formula; symmetry; case; experiment; functional; result
MnCo4; I4/m; -; -; r2SCAN meta-GGA; "density of states within about 0.4 eV of the Fermi level 0.735 states/eV per atom; spin polarisation near the Fermi level -59.72 %; largest spin moment on one atom 3.494 μB"
ScRh2CuB; P4/mmm; -; -; DFT (PBEsol); "density of states within about 0.4 eV of the Fermi level 0.362 states/eV per atom; highest zone-centre vibration of the computed cell 712.3 cm⁻¹"
Zr8CuAgGa2; P422; -; -; r2SCAN meta-GGA; "density of states within about 0.4 eV of the Fermi level 1.043 states/eV per atom; highest zone-centre vibration of the computed cell 260.6 cm⁻¹; energy of mixing from Zr4CuGa and Zr4AgGa in the I422 structure -0.686 meV/atom"
Ga2BiSbS4; P2; -; -; HSE06 hybrid DFT; "density of states within about 0.4 eV of the Fermi level 0.100 states/eV per atom; highest zone-centre vibration of the computed cell 357.4 cm⁻¹"
TaTiSi; I4/mmm; -; -; r2SCAN meta-GGA; density of states within about 0.4 eV of the Fermi level 0.572 states/eV per atom
Nb3Mo; C2/m; -; -; r2SCAN meta-GGA; "density of states within about 0.4 eV of the Fermi level 0.963 states/eV per atom; highest zone-centre vibration of the computed cell 236.3 cm⁻¹"
V6Mo3MnCr2; Cmmm; +2.4% [010] uniaxial strain, lateral dimensions fixed; -; r2SCAN meta-GGA; "density of states within about 0.4 eV of the Fermi level 0.794 states/eV per atom; energy relative to the unstrained cell 7.144 meV/atom; uniaxial stress, positive in tension 7.109 GPa"
ordered FeRh3Al1.5Ga0.5; I4mm; -; -; HSE06 hybrid DFT; "density of states within about 0.4 eV of the Fermi level 0.252 states/eV per atom; spin polarisation near the Fermi level -35.55 %; largest spin moment on one atom 3.695 μB; energy of mixing from FeRh3Al2 and FeRh3Ga2 in the P4/mmm structure 0.271 meV/atom"
TaTiRu10; Imm2; -; -; DFT (PBEsol); "density of states within about 0.4 eV of the Fermi level 1.033 states/eV per atom; shear modulus (Hill average) 151.6 GPa; Young's modulus (Hill average) 389.7 GPa; highest zone-centre vibration of the computed cell 257.8 cm⁻¹; energy of mixing from TaRu5 and TiRu5 in the P-62m structure 2.738 meV/atom; Poisson's ratio (Hill average) 0.285"
SnPb5SiC; I-4; -; -; DFT (PBEsol); "density of states within about 0.4 eV of the Fermi level 0.282 states/eV per atom; highest zone-centre vibration of the computed cell 437.6 cm⁻¹"
YGe; P21/m; -; -; vdW-DF2; density of states within about 0.4 eV of the Fermi level 0.594 states/eV per atom
fluorite-type LaH2; -; -; LaH2 (Fm-3m): plasma energy 3.88 eV (film, ellipsometry); BEEF-vdW; "density of states within about 0.4 eV of the Fermi level 0.344 states/eV per atom; Drude plasma energy (mean over directions) 3.715 eV; resistivity times mean free path, ρλ (mean over directions) 17.34 10⁻¹⁶ Ω m²"
tetragonal GeAs; -; -; -; mBEEF; density of states within about 0.4 eV of the Fermi level 0.264 states/eV per atom
BaPbIn2N2; Imma; -; -; SCAN+rVV10; density of states within about 0.4 eV of the Fermi level 0.292 states/eV per atom
La2PtSi2Ge; Pmm2; -; -; HSE06 hybrid DFT; "density of states within about 0.4 eV of the Fermi level 0.365 states/eV per atom; energy of mixing from La2PtGe3 and La2PtSi3 in the Pmm2 structure -9.972 meV/atom"
Mn2NiPt9; P-3m1; -; -; optB88-vdW; "density of states within about 0.4 eV of the Fermi level 1.071 states/eV per atom; spin polarisation near the Fermi level -0.58 %; largest spin moment on one atom 3.644 μB"